First-principles data

- monoclinic NbNpO4 in C2/c, (010) slab: HSE06, as a correction to r2SCAN E_vac − EC (HSE06) 3.05 eV, IP_HSE06 4.79 eV
- NdOSe in Cmce: r2SCAN+D4 mass density 6.70 g/cm3, energy above the lowest-energy combination of other phases 32 meV atom⁻¹
- monoclinic P2Se6Sn2 in P21/c: r2SCAN+rVV10 atomic volume 26 A^3/atom [expt.: volume = 25.23 Å³/atom (diffraction)]
- CdP2Sn chalcopyrite, (110) slab: the study of adsorption in HSE06+D4 (starting from r2SCAN+rVV10's structures) HSE06+D4 adsorption energy of oxygen 0.74 eV, HSE06+D4 adsorption energy of sulfur -0.12 eV, HSE06+D4 adsorption energy difference (O minus S) 0.861 eV